First-principles data

crystal  symmetry  case  method  remark  result  expt.
orthorhombic Y3Au4Si4  Immm  neutral Au_Si (3-fold site), 33-atom host supercell  HSE06  -  density of states within about 0.4 eV of the Fermi level 0.326 states/eV per atom  -
monoclinic RbCaBrI2(010) surface  P21/m  slab thickness = 9.2 Å  r2SCAN  -  surface energy 0.18 J/m2  -
orthorhombic Ir2NiCu2Al3  Cmm2  Pd_Ni, 1 out of 4  r2SCAN  -  density of states within about 0.4 eV of the Fermi level 0.449 states/eV per atom  -
tetragonal SrAg2GeSi(100) surface  I4mm  slab thickness = 8.7 Å  r2SCAN  -  density of states within about 0.2 eV of the Fermi level 0.324 states/eV per atom  -
PbCrO4  I41/a  -  PBEsol  -  formation energy -1.71 eV/atom  PbCrO4 (P21/c): formation enthalpy = -930.9 kJ/mol (298.15 K)
Sc2SeS  R3m  (11-20) surface, 10.9 Å film  HSE06  -  theoretical band gap 0.00 eV  -
trigonal CaZn2P2(10-11) surface  P-3m1  slab thickness = 6.1 Å  HSE06@PBE  -  ionization potential 5.33 eV  CaZn2P2 (P-3m1): ionisation energy = 5 eV (powder, photoelectron yield spectroscopy)
orthorhombic BaCa2Sn(110) surface  Cmcm  slab thickness = 9.5 Å  SOGGA  -  density of states within about 0.2 eV of the Fermi level 1.021 states/eV per atom  -
cubic Li2ZnSi(110) surface  F-43m  slab thickness = 6.3 Å  optPBE-vdW  doubtful  work function 3.26 eV  -
Fr4RbBr5  Immm  (100) surface, 10.2 Å film  HISS  -  ionization potential 6.47 eV  -
tetragonal AgGa6  P4/mmm  Sn_Ga (12-fold site), 1 out of 24  PBEsol  -  density of states within about 0.4 eV of the Fermi level 0.370 states/eV per atom  -
hexagonal ordered CaZnSi0.5Ge0.5  P-6m2  -  PBEsol  -  bulk modulus 57 GPa  -
PtAuAl4  P4/mmm  neutral Au vacancy, 24-atom cell  SCAN  -  density of states within about 0.4 eV of the Fermi level 0.381 states/eV per atom  -
tetragonal Y5SnSe4(100) surface  I4/m  slab thickness = 18.3 Å  HSE06  doubtful: it includes the strain energy of another functional's geometry  surface energy 0.72 J/m2  -
Pt4Cu3Al  C2/m  Au substituting for Pt, 1 in 16  LDA  -  density of states within about 0.4 eV of the Fermi level 0.411 states/eV per atom  -
GaAl7As4Sb4  R3m  neutral Ga-on-Al antisite (site 6 of 7), 48-atom cell, from the pure elements  r2SCAN  -  formation energy 0.07 eV  -